{"compound": "rock-salt yttrium(III) nitride", "system": "Zr(Y) defect, doped with 6.25% zirconium", "method": "DFT (LDA)", "computed E_LUMO − E_HOMO [eV]": 0.000}
{"compound": "SrAg5", "space_group": "P6/mmm", "method": "revPBE", "remark": "doubtful: it includes the strain energy of another functional's geometry", "enthalpy of formation [eV/atom]": -0.20}
{"compound": "ScGe₂SbTe₅", "space_group": "P3m1", "system": "Hg(Sb) defect, substituted fraction x = 1/4", "method": "rev-vdW-DF2", "remark": "doubtful", "substitution energy E_sub [eV]": 0.38}
{"compound": "fcc strontium", "method": "DFT-PBE", "polycrystalline shear modulus in the Voigt-Reuss-Hill approximation [GPa]": 5.98, "Hill Young's modulus E_H [GPa]": 15.42, "C11 [GPa]": 15.35, "C12 [GPa]": 10.55, "C44 [GPa]": 10.84, "Poisson's ratio ν_H in the Hill approximation": 0.288, "observed": "shear modulus 6.08 GPa (fcc, 298 K, annealed), Young's modulus 15.7 GPa, C11 17 GPa (from measured phonon spectra), C12 12.04 GPa (from measured phonon spectra), C44 9.9 GPa (from measured phonon spectra), Poisson's ratio 0.284"}
{"compound": "In₄Ga₂P₃SbAs₂", "space_group": "Cm", "method": "MACE-MPA-0 (machine-learned potential)", "enthalpy of formation [eV/atom]": -0.23}
{"compound": "strontium monoselenide", "space_group": "Fm3̄m", "system": "V(Sr)[0] defect, supercell of 32 atoms", "method": "DFT-PBEsol", "remark": "doubtful: the moment doesn't fit the electron count, so bands are partly filled on this k-mesh", "M_tot per cell [μB]": 1.403, "maximum site-projected spin moment [μB]": 0.072}
{"compound": "rutile vanadium(IV) oxide", "space_group": "P4₂/mnm", "system": "(100) facet, film 6.8 angstroms in thickness", "method": "DFT-PBEsol", "magnetization M [Bohr magnetons per atom]": 0.33}
{"compound": "Si₃Ge₂Sn", "space_group": "P3m1", "system": "(112̄0) facet, film thickness: 8.1 Å, termination: H", "method": "DFT-PBEsol", "z_max − z_min of the non-H nuclei in the slab [Å]": 6.339, "shortest distance between non-H atoms [Å]": 2.357}
{"compound": "Li₃NbS₂Te₂", "space_group": "Cmm2", "method": "optB88-vdW", "computed largest spacing between adjacent energy levels near the Fermi level [eV]": 1.119, "computed E_LUMO − E_HOMO [eV]": 1.119}
{"compound": "Zn4Se3S", "space_group": "P-43m", "method": "DFT-PBEsol", "crystallographic density D_x [g/cm³]": 5.102, "nearest-neighbor distance averaged over all atoms [Å]": 2.379, "lattice constant a [Å]": 5.569, "mean separation ⟨d⟩ between sulfur and its 4 closest neighbors [Å]": 2.346, "mean separation ⟨d⟩ between selenium and its 4 closest neighbors [Å]": 2.434}
{"compound": "NaBiAsBr", "space_group": "R3m", "system": "2D sheet, 1-layer-thick film", "method": "HSEsol", "computed E_g^dir [eV]": 0.895}
{"compound": "1T-platinum ditelluride", "method": "r2SCAN+rVV10", "remark": "doubtful", "mean density of states in a window of roughly ±0.4 eV centred on E_F [states/eV per atom]": 0.348}